First-principles data

Within r2SCAN+D3(BJ), the Hf(Sb) defect (3-fold site) in orthorhombic S3Sb2 (1 of 16 replaced) (remark: doubtful) is found to have a substitutional energy of -2.85 eV.

When Fe (Im-3m) is measured, the ordered moment is 2.2 μB (for Fe, neutron scattering). Within TM, bcc Fe (space group Im-3m) is found to have a density of states within about 0.4 eV of the Fermi energy of 0.864 states/eV per atom, an electron spin polarization in an energy window around EF of 38.17 % and a maximum spin magnetic moment on a single atom of 2.104 μB.